Calculated properties

Pb3ZnTe4 (P-43m)
functional: PBEsol
reflectance at 589 nm: 35.19 %
refractive index at 589 nm: 3.296
extinction coefficient at 589 nm: 1.374
refractive index at 193 nm: 1.042
extinction coefficient at 193 nm: 1.553

tungsten diselenide (WSe₂) (P6̄m2), (0001) in-plane biaxial strain of -3%
functional: GFN1-xTB (tight binding)
remark: doubtful: it relaxed to a cell whose proportions differ from the given one's by over 8%
calculated band gap: 1.30 eV
observed: unstrained WSe2 (phase not stated): band gap = 1.2 eV (layer-type structure)

Ti₄ReCo (Cmmm)
functional: RPA@r²SCAN
energy of formation: -0.25 eV per atom

Pb₄S₂SeTe (I4̄2m)
functional: PBEsol
volume: 38.5 Å³ per atom

C₃Br₅AuClN (P2₁/m)
functional: HSE06+D3
mean distance to the nearest neighbour: 1.738 Å
mean distance from the Br site to its first shell of neighbours: 1.937 Å

Hf₄MnCu (P4/mmm), -0.5% strain applied along the [100] axis
functional: PBEsol+DMFT
largest lasting moment of a d shell in the paramagnet: 0.845 μB
largest instantaneous moment of a d shell: 1.977 μB
mass enhancement of the quasiparticles: 1.393

CoMnNi₄ (Pm)
functional: r2SCAN
volume: 11.1 Å³ per atom

Li2CaZrAs4 (P4mm), +1.5% biaxial strain in the (110) plane
functional: optB88-vdW
calculated band gap: 0.00 eV

NiFe₂TiO₆ (R3)
functional: rigid-ion Morse (force field)
shear modulus (Hill average): 105.9 GPa
Young's modulus (Hill average): 272.3 GPa
elastic constant C11: 365.9 GPa
elastic constant C12: 149.8 GPa
elastic constant C13: 133.8 GPa
elastic constant C33: 339.4 GPa

Pu2O3 (P-3m1), +3.6% uniaxial strain along [11-20], other dimensions held
functional: HSE06
net moment: 2.00 μB per atom

PdNi3Au3In3 (P3m1), -2.4% biaxial strain in the (0001) plane, other dimensions held
functional: PET-OMat-S (machine-learned potential)
energy relative to the unstrained cell: 17.62 meV/atom
mean in-plane stress, positive in tension: -7.054 GPa

CoLa2MnO6 (R-3)
functional: AM05
net moment: 0.60 μB per atom
observed: CoLa2MnO6 (P21/c): saturation moment per atom = 0.568 μB (powder, 5 K, vibrating-sample magnetometry at 5 T)

Ca2CuGe2 (C2/m)
functional: PET-OMat-S (machine-learned potential)
shear modulus (Hill average): 36.87 GPa
Young's modulus (Hill average): 90.19 GPa
Poisson's ratio (Hill average): 0.223
longitudinal speed of sound in a polycrystal: 4.828 km/s
transverse speed of sound in a polycrystal: 2.882 km/s
elastic Debye temperature: 340.9 K

CsNa₂VO₄ (I4̄2m)
functional: PET-MAD-S 1.6 (machine-learned potential)
remark: without LO-TO splitting
top optical phonon: 817 cm⁻¹

As₄Se₅ (P2₁/m), in the As₄S₅ lattice
functional: evGW@r²SCAN
calculated smallest direct gap: 2.358 eV

Pb₈S₃O₂SeTe₂ (Pmm2)
functional: PBEsol
density: 8.159 g/cm³
mean distance to the nearest neighbour: 2.664 Å
lattice constant a: 4.137 Å
lattice constant b: 11.72 Å
lattice constant c: 8.900 Å
mean distance from the Pb site to its first shell of neighbours: 2.787 Å

Zr₃TiAs₄ (P3m1), pressurized to 7.5 GPa
functional: r2SCAN
change in volume: -5.245 %

2H delafossite silver aluminate, biaxially strained by +2.4% in the (112̄0) plane, cell otherwise fixed
functional: DD-r²SCANH
calculated smallest direct gap: 4.030 eV
median energy of the optical transitions: 6.825 eV

Sr₅N₂Se₂ (C2/m), (001) in-plane biaxial strain of -1.5%
functional: PBEsol
hole mass (harmonic mean over directions): 1.506 m_e
energy relative to the unstrained cell: 3.694 meV/atom
mean in-plane stress, positive in tension: -1.515 GPa

Mg₄Zn₃CdSe₈ (C2), +1.5% strain applied along the [001] axis
functional: HSE06
calculated band gap: 2.80 eV

V₄O₉ (Pnma)
functional: r2SCAN
longest distance from O to its first shell of neighbours: 2.014 Å

Ba₂SrInO (P4/mmm)
functional: LAK
energy of formation: -1.41 eV per atom

Ca3SrNb2O9 (P-3m1)
functional: optB86b-vdW
remark: doubtful: it includes the strain energy of another functional's geometry
energy of formation: -3.03 eV per atom

ScAuAg (P4/mmm)
functional: PET-OMAD-S (machine-learned potential)
volume: 17.8 Å³ per atom

Ir8Pt (I4/mmm)
functional: PBEsol
volume: 14.2 Å³ per atom

Nb2Si2CGe3 (Cmm2)
functional: r2SCAN
density: 5.610 g/cm³
mean distance to the nearest neighbour: 2.179 Å
lattice constant a: 5.301 Å
lattice constant b: 8.063 Å
lattice constant c: 6.536 Å
mean distance from the Nb site to its 4 nearest neighbours: 2.582 Å

Sc2Bi4O9 (C2/m)
functional: r2SCAN
density: 7.320 g/cm³
mean distance to the nearest neighbour: 2.143 Å
lattice constant a: 20.04 Å
lattice constant b: 3.408 Å
lattice constant c: 7.332 Å
β of the conventional cell: 104.2 °

BaAgCuPb2 (P4/nmm)
functional: HSE06
density of states within about 0.2 eV of the Fermi level: 0.441 states/eV per atom

Y3TiO (Pm-3m)
functional: LAK
energy of formation: -1.17 eV per atom

red lead (Pb₃O₄) (Pbam), (001) in-plane biaxial strain of +0.5%
functional: MACE-MPA-0+D3(BJ) (machine-learned potential)
energy relative to the unstrained cell: 0.228 meV/atom
mean in-plane stress, positive in tension: 0.419 GPa

BaSrZr₂O₆ (P4/mmm)
functional: PBEsol
volume: 14.4 Å³ per atom

Sc₃Zn₄ (I4/mmm)
functional: PBEsol
elastic constant C33: 124.0 GPa
elastic constant C44: 70.02 GPa
Poisson's ratio (Hill average): 0.253
longitudinal speed of sound in a polycrystal: 5.127 km/s
transverse speed of sound in a polycrystal: 2.949 km/s
elastic Debye temperature: 375.9 K